DFT results

Crystal	Space group	System	Method	Remark	Highest optical phonon frequency at Γ [cm-1]	experimental value
La5Ag	P4/mmm	-	PBEsol	without LO-TO splitting	107	-
InS (indium monosulfide)	Pnnm, no. 58	-	r²SCAN+D3(BJ)	without LO-TO splitting	338	highest zone-centre phonon 317.6 cm⁻¹ (single crystal, 300 K, Raman scattering)
Ni$_{2}$Sc$_{2}$Te	P$\bar{6}$m2, no. 187	-	r2SCAN	without LO-TO splitting	258	-
Y$_{2}$Ge	R$\bar{3}$m, no. 166	-	PET-OMat-S (machine-learned potential)	doubtful: it relaxed to a cell whose proportions differ from the given one's by over 8%; without LO-TO splitting	179	-
Al$_{2}$Sc$_{3}$YN$_{6}$	P2/m, no. 10	-	SevenNet-0+D3(BJ) (machine-learned potential)	without LO-TO splitting	765	-
HgCd$_{2}$MgSeTe$_{3}$	Cm, no. 8	-	r2SCAN	without LO-TO splitting	267	-
PtSnS$_{2}$Se$_{2}$	Imm2, no. 44	-	r2SCAN	without LO-TO splitting	320	-
ScGe (scandium monogermanide)	Cmcm, no. 63	-	PET-OMAD-S (machine-learned potential)	without LO-TO splitting	268	-
Ru$_{3}$Ta$_{4}$	P6/mmm, no. 191	-	PBEsol	without LO-TO splitting	290	-
ZrScF$_{6}$	Fm$\bar{3}$m, no. 225	-	r2SCAN	without LO-TO splitting	529	-
Bi$_{4}$Sb$_{2}$Se$_{3}$	P$\bar{3}$m1, no. 164	-	PET-MAD-S 1.6+D3(BJ) (machine-learned potential)	without LO-TO splitting	161	-
In$_{5}$NP$_{4}$	R3m, no. 160	under uniaxial strain of +3% in the [0001] direction	r2SCAN	without LO-TO splitting	488	-
Co$_{2}$WVSb$_{2}$	P$\bar{4}$m2, no. 115	-	r2SCAN	without LO-TO splitting	278	-
L10 PtCo	P4/mmm, no. 123	-	MEAM (force field)	without LO-TO splitting	222	-
CuCa	Cmcm, no. 63	fixed CaAu cell	r2SCAN	without LO-TO splitting	182	-
Al$_{3}$InN$_{3}$P	Pm, no. 6	-	PBEsol	without LO-TO splitting	685	-